r²SCAN+rVV10 gives CaFe2O4-type strontium yttrate an average volume per atom of 14.5 Å^3/atom. When it is measured, the volume is 14.58 Å³/atom (diffraction).
vdW-DF3-opt2 gives tetragonal Ta₂Sn (I4/mmm) an average volume per atom of 18.9 Å^3/atom.
r²SCAN+rVV10 gives BaNiO3-type barium titanium trisulfide an average volume per atom of 22.8 Å^3/atom. Measurements on it find a volume of 22.92 Å³/atom (diffraction).
HSE06 predicts that monoclinic In₃AlN₄ (Cm) has an average volume per atom of 14.1 Å^3/atom.
r2SCAN gives orthorhombic Cu₂CdSiTe₂Se₂ (Fmm2) an average volume per atom of 25.1 Å^3/atom.
r²SCAN+U+rVV10 predicts that triclinic Li₇W₅O₁₆ (P1) has an average volume per atom of 10.6 Å^3/atom.
r²SCAN+U+rVV10 predicts that rock-salt CaO (Fm-3m) has an average volume per atom of 13.7 Å^3/atom. In the lab, it shows a volume of 13.91 Å³/atom (diffraction).
PBEsol predicts that δ-WN (P-6m2) has an average volume per atom of 10.1 Å^3/atom. In experiments on it, the volume is 10.23 Å³/atom (diffraction).
r2SCAN predicts that Sc3SbTe3 (Pm-3m) has an average volume per atom of 28.4 Å^3/atom.
rev-vdW-DF2 predicts that Ba4HgO (Cmcm) has an average volume per atom of 43.8 Å^3/atom.
r²SCAN+rVV10 predicts that hexagonal MnFeAl (P6₃/mmc) has an average volume per atom of 13.2 Å^3/atom.
r²SCANh predicts that monoclinic KCaSiO₃(OH) (P2₁) has an average volume per atom of 12.6 Å^3/atom.
r2SCAN predicts that rhombohedral Ni₄Sb₃Te₅ (R3) has an average volume per atom of 21.4 Å^3/atom.
HSE06 gives rhombohedral Ca₃Nb₄O₁₂F₂ (R3̄m) an average volume per atom of 13.4 Å^3/atom. Measurements on Ca3Nb4O12F2 (P4332) find a volume of 13.59 Å³/atom (diffraction).
r2SCAN predicts that orthorhombic Zn₂Sn₂SbP₃ (P222₁) has an average volume per atom of 24.6 Å^3/atom.
r²SCAN+rVV10 predicts that hexagonal Sc₂RuAl₃ (P6₃/mmc) has an average volume per atom of 17.1 Å^3/atom.
r2SCAN predicts that Ti3B4 (Immm) has an average volume per atom of 9.7 Å^3/atom.
r²SCAN+rVV10 predicts that trigonal barium zinc oxide (BaZnO₂) (P3₁21) has an average volume per atom of 16.6 Å^3/atom. In the lab, it shows a volume of 16.84 Å³/atom (diffraction).
r2SCAN gives ordered inverse spinel dimagnesium titanate an average volume per atom of 10.7 Å^3/atom.
r²SCAN+U predicts that Fe15O16 (P1) has an average volume per atom of 10.7 Å^3/atom.
r2SCAN gives hexagonal Ba₃OsN₃ (P6₃/m) an average volume per atom of 23.2 Å^3/atom.
r²SCAN+rVV10 predicts that CuGaSnS4 (Imma) has an average volume per atom of 19.1 Å^3/atom.
HSE06 gives Sr3Ta6Si4O26 (P-62m) an average volume per atom of 13.6 Å^3/atom. In the lab, Sr3Ta6Si4O26 (P-62m) shows a volume of 13.47 Å³/atom (diffraction).
r2SCAN predicts that cubic elpasolite Cs₂NaTmCl₆ has an average volume per atom of 30.4 Å^3/atom.
r2SCAN predicts that hexagonal DyRu₂B (P6₂22) has an average volume per atom of 15.3 Å^3/atom.
r2SCAN predicts that cubic Y₆Tl₂N (Fm3̄m) has an average volume per atom of 25.4 Å^3/atom.
r²SCAN+rVV10 predicts that hexagonal Sr₅Si₇ (P6̄2m) has an average volume per atom of 25.2 Å^3/atom.
r2SCAN predicts that trigonal Ca₃Au₂Zn₂P₄ (P3̄m1) has an average volume per atom of 20.2 Å^3/atom.
r2SCAN gives hexagonal Nb₂Mn₃Ni (P6₃/mmc) an average volume per atom of 14.2 Å^3/atom.
r2SCAN gives orthorhombic Y₁₂Cu₅Sn (Immm) an average volume per atom of 26.0 Å^3/atom.
r2SCAN gives orthorhombic MnNiGe (Pnma) an average volume per atom of 13.2 Å^3/atom.
r2SCAN gives Ti3SnN2 (P63/mmc) an average volume per atom of 12.6 Å^3/atom.